Calculated properties

DFT-LDA run on Ti2Mo2SSe7 [P3m1], neutral Ti vacancy (site 1 of 2), 36-atom cell (remark: doubtful: the cells may differ in a second way, such as a distortion that only some of them made, so their differences needn't come from the stated change) finished: density of states within about 0.4 eV of the Fermi energy = 0.340 states/eV per atom
rev-vdW-DF2 run on Pb4CdTe5 [C2/m], Al substituting for Pb (site 2 of 2), 1 in 12 (remark: doubtful: it includes the strain energy of another functional's geometry) finished: ΔE_sub = 0.66 eV
r²SCAN+SOC run on V5Mo [P-3m1], neutral vanadium-on-Mo antisite defect, 36-atom simulation cell, V-rich chemical potentials (remark: doubtful: it includes the strain energy of another functional's geometry) finished: formation energy E_f = -0.02 eV
HSE06 hybrid DFT run on PdSnSe4, 2D form finished: calculated widest band gap in the vicinity of the Fermi level = 1.212 eV, calculated E_LUMO − E_HOMO = 1.212 eV
HSE03+SOC run on Pd2AuGa2 [P4/mbm] finished: calculated band gap = 0.00 eV
r2SCAN meta-GGA run on IrRhNi2 [I-4m2] finished: lattice parameter a = 3.621 Å, c lattice constant = 7.469 Å
GGA-PBEsol run on ZrB12(001) surface [Fm-3m], 3.7 Å thick film finished: vacuum work function = 5.96 eV
HSE06 hybrid DFT run on MgY2Ag [P4/mmm], (110) surface, 10.4 Å film finished: vacuum work function = 3.59 eV
r²SCAN+rVV10 run on SrAgCrTe3 [P2_1/m] finished: total magnetic moment per atom = 0.50 μB/atom
LC-ωPBE run on MgV2O6 [C2/c], substitutional Cu on the Mg site, 1 in every 4 substituted finished: calculated widest band gap in the vicinity of the Fermi level = 8.919 eV, calculated E_LUMO − E_HOMO = 8.919 eV, net μ_spin per cell = 1 μB, largest local magnetic moment (spin contribution) = 0.786 μB
r2SCAN meta-GGA run on NbSi26C27 [F-43m] (remark: doubtful) finished: largest local magnetic moment (spin contribution) = 0.027 μB
GGA-PBEsol run on Zr4PtCu [P4/mmm] finished: bulk elastic modulus = 132 GPa
HISS run on LaPtGe2(001) surface [Cmcm], 4.4 Å thick film finished: calculated band gap = 0.00 eV
GGA-PBEsol run on MnFe3Al2B4 [Cm] finished: total magnetic moment per atom = 0.43 μB/atom [lab value: Fe0.75Mn0.25Al0.5B (alloy, Cmmm): saturation moment per atom 0.36 μB (2 K, SQUID saturation magnetization)]
HSE06 hybrid DFT run on RbCeSe2(11-20) surface [R-3m], 4.3 Å thick film finished: calculated band gap = 3.06 eV
HSE06 hybrid DFT run on Ti3Pd5 [P4/mmm] finished: density of states within about 0.4 eV of the Fermi energy = 0.460 states/eV per atom
HSE06 hybrid DFT run on BaZrO3(10-10) surface [R-3c], 5.1 Å thick film finished: surface energy σ = 1.17 J/m²
r2SCAN meta-GGA run on BiTeS2O [P4/nmm] finished: formation enthalpy = -0.51 eV per atom
HSE06 hybrid DFT run on TiVC(100) surface [I-4m2], 8.2 Å thick film finished: vacuum work function = 3.69 eV
HSE06 hybrid DFT run on NaScIn2Cl6 [R3] finished: calculated widest band gap in the vicinity of the Fermi level = 4.182 eV, calculated E_LUMO − E_HOMO = 4.182 eV
GGA-PBEsol run on Pt2ZnGa2(100) surface [P4/mbm], 6.9 Å thick film finished: vacuum work function = 4.76 eV
HSE06 hybrid DFT run on Al2V2O7 [C2/c] (remark: doubtful) finished: calculated widest band gap in the vicinity of the Fermi level = 2.377 eV
GGA-PBEsol run on TiFeCoGa [F-43m], neutral Co vacancy, 32-atom cell finished: density of states within about 0.4 eV of the Fermi energy = 0.594 states/eV per atom
HSE06 hybrid DFT run on La3Pt4Ge4 [Immm], neutral Ge vacancy (3-fold site), 33-atom supercell, referenced to the pure elements (remark: doubtful: it includes the strain energy of another functional's geometry) finished: formation energy E_f = 2.41 eV
PET-OMat-S (machine-learned potential) run on CdHg4SSe4(100) surface [I-4m2], 6.4 Å thick film finished: surface energy σ = 0.18 J/m²
TASK run on Au2Sn(101) surface [I4/mmm], 13.6 Å thick film finished: calculated band gap = 0.00 eV
v2-sregTM run on Ti2Ga5 [P4/mbm] finished: density of states within about 0.4 eV of the Fermi energy = 0.550 states/eV per atom
GGA-PBEsol run on PuTe2 [P4/nmm] finished: formation enthalpy = -1.04 eV per atom
DFT-LDA run on ZrNbSn2Te7Se [Pm] (remark: doubtful: it includes the strain energy of another functional's geometry) finished: excess enthalpy over a mechanical mixture of Pm ZrNbSn2Te8 and Pm ZrNbSn2Se8 = -11.08 meV per atom
TPSS run on InGaS3 [Cc] finished: onset energy of strong light absorption (abs. coeff. 10/μm) = 3.032 eV, spectral reflectance at 589 nm = 21.62 %, index of refraction n for 589 nm light = 2.735, extinction coefficient at 589 nm = 0.083, index of refraction n for 193 nm light = 2.183, extinction coefficient at 193 nm = 1.758
r2SCAN meta-GGA run on FeRhPd(100) surface [P4/nmm], 4.0 Å thick film (remark: doubtful: it includes the strain energy of another functional's geometry) finished: surface energy σ = 2.05 J/m²
HSE06 hybrid DFT run on Nb4Mn5Al(110) surface [P4/mmm], 8.6 Å thick film finished: density of states within about 0.2 eV of the Fermi energy = 0.472 states/eV per atom, near-E_F spin polarization = -18.19 %, largest local magnetic moment (spin contribution) = 3.626 μB